FeCoNi (Imm2), (010) surface, 8.8 Å film
functional: GGA-PBE
DOS within ~0.2 eV of EF: 1.138 states/eV per atom
spin polarisation in the vicinity of the Fermi level: -72.36 %
maximum site-projected spin moment: 2.947 μB

Ti2HfCN2 (P-3m1), (10-10) surface, d_slab = 10.7 Å
functional: GGA-PBEsol
DOS within ~0.2 eV of EF: 0.374 states/eV per atom

Mn2SbBi (P-6m2), (11-20) surface, d_slab = 4.2 Å
functional: GGA-PBE
DOS within ~0.2 eV of EF: 0.699 states/eV per atom
spin polarisation in the vicinity of the Fermi level: 7.33 %
maximum site-projected spin moment: 3.339 μB

CoTi (Pm-3m), (110) surface, d_slab = 12.5 Å
functional: GGA-PBE
remark: doubtful
DOS within ~0.2 eV of EF: 0.978 states/eV per atom

TiCrN2 (P4/mmm), (110) surface, d_slab = 8.4 Å
functional: GGA-PBE
DOS within ~0.2 eV of EF: 0.370 states/eV per atom
spin polarisation in the vicinity of the Fermi level: 18.91 %
maximum site-projected spin moment: 2.322 μB

CsRb, film, in (010) orientation,, ca. 13 Å thick, in the ordered crystal's own setting, outermost Cs sites occupied by Ba
functional: PBE+D3(BJ)
DOS within ~0.2 eV of EF: 1.574 states/eV per atom

WGeSi, film, in (010) orientation,, t_film ≈ 8 Å, surface ∥ parent {001}_tet, Ta replacing the outermost Ge
functional: GGA-PBEsol
DOS within ~0.2 eV of EF: 0.437 states/eV per atom

TaMo (Cmmm), (010) surface, d_slab = 9.3 Å
functional: DFT-LDA
DOS within ~0.2 eV of EF: 0.813 states/eV per atom

Hf2S (P63/mmc), (10-10) surface, d_slab = 8.8 Å
functional: vdW-DF-cx
DOS within ~0.2 eV of EF: 0.888 states/eV per atom

HfTi4N5 (Immm), (001) surface, 22.9 Å film
functional: GGA-PBEsol
DOS within ~0.2 eV of EF: 0.442 states/eV per atom

TiVSi2 (Cmmm), (010) surface, d_slab = 6.3 Å
functional: GGA-PBE
DOS within ~0.2 eV of EF: 0.951 states/eV per atom

PdSn4 (Ccce), (001) surface, d_slab = 12.8 Å
functional: r²SCAN
DOS within ~0.2 eV of EF: 0.427 states/eV per atom

WMoSi4 (Cmmm), (010) surface, d_slab = 15.6 Å
functional: r2SCAN+rVV10
DOS within ~0.2 eV of EF: 0.210 states/eV per atom

hexagonal close-packed Lu, (0001) surface, d_slab = 10.7 Å
functional: GGA-PBEsol
DOS within ~0.2 eV of EF: 2.175 states/eV per atom

SrZrAl2Ge2 (Imm2)
functional: GGA-PBE
DOS within ~0.2 eV of EF: 0.265 states/eV per atom

L11 NiCu (R-3m), (10-10) surface, 5.7 Å film
functional: AM05
DOS within ~0.2 eV of EF: 1.212 states/eV per atom
spin polarisation in the vicinity of the Fermi level: -56.94 %
maximum site-projected spin moment: 0.570 μB

NiPt (R-3m)
functional: GGA-PBE
DOS within ~0.2 eV of EF: 1.480 states/eV per atom
average vF: 3.245 10⁵ m/s
spin polarisation in the vicinity of the Fermi level: -66.67 %
maximum site-projected spin moment: 0.794 μB
measured: Ni0.5Pt0.5 (alloy, Fm-3m): ordered moment = 0.28 μB (for Ni, magnetic diffuse neutron scattering)

CdFeBr4 (C2/m), two-dimensional (2D) nanosheet, thickness of 2 layers
functional: DFT-LDA
DOS within ~0.2 eV of EF: 1.086 states/eV per atom
spin polarisation in the vicinity of the Fermi level: -100 %
maximum site-projected spin moment: 3.357 μB

RuNiGe2 (P21)
functional: PBE+rVV10L
remark: doubtful
DOS within ~0.2 eV of EF: 0.205 states/eV per atom

PtNiSi2 (Pmc21)
functional: GGA-PBE
DOS within ~0.2 eV of EF: 0.229 states/eV per atom

ε-TiO, (10-11) surface, d_slab = 9.5 Å
functional: DFT-LDA
DOS within ~0.2 eV of EF: 0.472 states/eV per atom

W2CSi (P-6m2), (11-20) surface, d_slab = 5.9 Å
functional: GGA-PBE
DOS within ~0.2 eV of EF: 0.495 states/eV per atom

NiZnS4 (P21/c), (010) surface, d_slab = 5.7 Å
functional: GGA-PBEsol
DOS within ~0.2 eV of EF: 0.676 states/eV per atom

VMoO2 (P-3m1), (10-10) surface, 9.5 Å film
functional: GGA-PBE
remark: doubtful: the cells may differ in a second way, such as a distortion that only some of them made, so their differences needn't come from the stated change
DOS within ~0.2 eV of EF: 0.454 states/eV per atom

C40 NbSi2 (P6222), (0001) surface, 6.6 Å film
functional: r²SCAN
DOS within ~0.2 eV of EF: 0.812 states/eV per atom

hexagonal Laves phase HfAl2, (10-10) surface, d_slab = 4.5 Å
functional: r2SCAN+D3(BJ)
DOS within ~0.2 eV of EF: 0.720 states/eV per atom

LuNi2B2C (I4/mmm), (100) surface, d_slab = 3.4 Å
functional: GGA-PBEsol
DOS within ~0.2 eV of EF: 0.511 states/eV per atom

CoFe (Cmmm)
functional: optB86b-vdW
DOS within ~0.2 eV of EF: 0.929 states/eV per atom
average vF: 3.515 10⁵ m/s
spin polarisation in the vicinity of the Fermi level: -63.34 %
maximum site-projected spin moment: 2.529 μB
measured: CoFe (ordered CsCl type, Pm-3m): ordered moment = 3.05 μB (for Fe, approximate)

TiNbB2 (Pmn21), (100) surface, 4.6 Å film
functional: GGA-PBE
DOS within ~0.2 eV of EF: 0.762 states/eV per atom

Mo4Ag (Fmmm), (010) surface, d_slab = 4.4 Å
functional: GGA-PBE
DOS within ~0.2 eV of EF: 0.775 states/eV per atom

Zr2CN (R-3m)
functional: GGA-PBEsol
DOS within ~0.2 eV of EF: 0.251 states/eV per atom
average vF: 8.165 10⁵ m/s

CeRu2Si2 (I4/mmm), (100) surface, d_slab = 6.2 Å
functional: GGA-PBEsol
DOS within ~0.2 eV of EF: 1.509 states/eV per atom
spin polarisation in the vicinity of the Fermi level: 27.75 %
maximum site-projected spin moment: 0.223 μB